Simulation summary

At the LDA level, cubic magnesium silicide shows a volume of 20.4 Å³/atom. Experiment gives it a volume of 21.22 Å³/atom (diffraction).
According to PBEsol, a (110)-oriented film of Sc3GaO (scandium gallium oxide) (approximately 13 Å thick, indexed in the ordered unit cell, with Bi on the outermost Sc sites) has a mean distance to the nearest neighbour of 2.330 Å, a height between the outermost atoms of 12.52 Å and a distance from a replaced site to the nearest atom of the rest of the film of 2.819 Å.
At the r2SCAN+D3(BJ) level, BaCa3La2N4 (barium calcium lanthanum nitride) in Pm shows a volume of 23.2 Å³/atom.
At the r2SCAN+D3(BJ)-ATM level, the point defect Re_Pd in palladium (Pd) (1 of 27 replaced) shows a density of states within about 0.4 eV of the Fermi level of 1.452 states/eV per atom.
At the PBEsol level, a neutral Rh-on-Sc antisite in Sc3RhPd2Ga3 in P-62m (27-atom cell) shows a density of states within about 0.4 eV of the Fermi level of 0.575 states/eV per atom.
According to r²SCAN, a (010)-oriented intermetallic W2Ga2Al7 surface in C2/m (film thickness 8.1 Å) has a surface energy of 1.38 J/m2.
At the r2SCAN+D3(BJ) level, Ta4SeS7 in R3m shows a bulk modulus of 47 GPa.
At the r2SCAN+D3(BJ) level, intermetallic Mg3Cu8Zn in Cm shows a density of states within about 0.4 eV of the Fermi level of 0.358 states/eV per atom.
At the rev-vdW-DF2 level, RuCuAl4 in P4/nbm (remark: doubtful: it includes the strain energy of another functional's geometry) shows a formation energy of -0.28 eV/atom.
At the HSE06 level, the point defect Rb_Cs (q = 0) in CsRb2MgBr5 (cesium rubidium magnesium bromide) in Immm (36-atom host supercell) shows a calculated widest gap near the Fermi level of 4.905 eV and a calculated gap between filled and empty levels of 4.905 eV.
At the HISS level, Na4NpO5 in I4/m shows a calculated band gap of 5.13 eV.
According to HSE06, B substituting for Ge in SrCu2GeSe4 in Ama2 (1 in 4) has a calculated widest gap near the Fermi level of 1.681 eV and a calculated gap between filled and empty levels of 0.000 eV.